DFT results

* trigonal Ga₅AlP₄As₂ (P3m1, No. 156), uniaxial strain ∥ [112̄0]: +0.8%: GFN1-xTB (tight binding) energy relative to the unstrained cell 0.265 meV/atom, uniaxial stress, positive in tension 0.493 GPa
* rhombohedral Co₄GeSi₃ (R3, No. 146), at p = 12 GPa: SCAN volume 10 Å³/atom
* SnSi3C4 (P3m1), +2% biaxial strain in the (0001) plane: PBEsol energy relative to the unstrained cell 13.40 meV/atom, mean in-plane stress, positive in tension 8.949 GPa
* tetragonal HfO₂, biaxially strained by -3.6% in the (001) plane: MACE-MPA-0 (machine-learned potential) energy relative to the unstrained cell 56.47 meV/atom, mean in-plane stress, positive in tension -23.45 GPa
* tetragonal NaZn₂In₂ (I4/mmm, No. 139): LDA density of states within about 0.2 eV of the Fermi level 0.328 states/eV per atom
* cubic perovskite CaZrO₃, initial space group: Pm-3m: PBE energy of formation -3.2 eV/atom; vs experimental value: CaZrO3 (Pnma): formation enthalpy -1776 kJ/mol (powder, 298.15 K, hydrofluoric acid solution calorimetry)
* orthorhombic Nb₂O₅ (Cmmm, No. 65), lattice fixed to that of Sb₂O₅: PBEsol mean distance to the nearest neighbour 1.938 Å, mean distance from the Nb site to its 6 nearest neighbours 1.992 Å
* monoclinic CoNiSi₄ (C2/m, No. 12): r²SCAN density of states within about 0.4 eV of the Fermi level 0.175 states/eV per atom
* rhombohedral NaLiBi₂O₆ (R32, No. 155): HSE06@PBE computed smallest direct gap 1.499 eV
* Cu (Fm-3m): revPBE density of states within about 0.2 eV of the Fermi level 0.309 states/eV per atom, mean Fermi velocity 10.84 10⁵ m/s, shear modulus (Hill average) 47.55 GPa, Young's modulus (Hill average) 126.8 GPa, elastic constant C11 159.9 GPa, elastic constant C12 110.3 GPa; vs experimental value: shear modulus 45 GPa (291 K), Young's modulus 130 GPa (fcc), C11 168.4 GPa (single crystal, 300 K), C12 121.4 GPa (A1, single crystal, 298 K, adiabatic)
* orthorhombic GeSi₃O₈ (Cmmm, No. 65): PET-MAD-S 1.6 (machine-learned potential) lowest optical phonon at the zone centre (negative if imaginary) 217.6 cm⁻¹
* WSeTe, sheet: LDA (remark: doubtful: it includes the strain energy of another functional's geometry) energy of formation -0.2 eV/atom
* Heusler Ni₂MnSn (Fm3̄m, No. 225): PBEsol lattice constant a 5.963 Å, density 9.119 g/cm³, mean distance to the nearest neighbour 2.582 Å; vs experimental value: a = 6.059 Å (D0_3)
* gray antimony (Sb): SevenNet-0 (machine-learned potential) volume 32 Å³/atom; vs experimental value: volume 29.99 Å³/atom (78 K, diffraction)
* Nb3P (I-42m), at 20 GPa: PBEsol lattice constant a 9.888 Å, lattice constant c 4.850 Å, density 8.676 g/cm³, mean distance to the nearest neighbour 2.499 Å, shortest distance from P to its first shell of neighbours 2.493 Å, longest distance from P to its first shell of neighbours 2.515 Å; vs experimental value: Nb3P (P42/n) at ambient pressure: density 7.875 g/cm³ (X-ray)
* MoReSe4, sheet: PW91 work function 4.4 eV
* RuFe2Co (P4/mmm): PBE net moment 2.0 μB/atom
* brookite TiO2 (Pbca), +2.4% biaxial strain in the (001) plane: MACE-MPA-0 (machine-learned potential) volume 11 Å³/atom; vs experimental value: unstrained TiO2 (Pbca): volume 10.72 Å³/atom (diffraction)
* CuPt-ordered Ga₂AsSb, uniaxial strain ∥ [0001]: -1%: PBEsol lattice constant a 4.176 Å, lattice constant c 20.23 Å, density 5.479 g/cm³, mean distance to the nearest neighbour 2.497 Å, shortest distance from As to its first shell of neighbours 2.439 Å, longest distance from As to its first shell of neighbours 2.521 Å
* TaVO5 (I4mm), at 2 GPa: PBEsol lattice constant a 5.088 Å, lattice constant c 9.083 Å, density 4.405 g/cm³, mean distance to the nearest neighbour 1.793 Å, shortest distance from O to its first shell of neighbours 1.745 Å, longest distance from O to its first shell of neighbours 1.918 Å
* stannite Cu₂ZnSnS₄, +2.25% (110) biaxial strain, out-of-plane dimension fixed: PBEsol energy relative to the unstrained cell 10.17 meV/atom, mean in-plane stress, positive in tension 3.727 GPa
* InGaN2 (Cm), -0.5% uniaxial strain along [001]: SevenNet-l3i5 (machine-learned potential) volume 14 Å³/atom
* InGa2N3 (Imm2): PET-OMAD-S (machine-learned potential) volume 13 Å³/atom
* rhombohedral Cd₂STe (R3m, No. 160): PBEsol (remark: without LO-TO splitting) top optical phonon 259 cm-1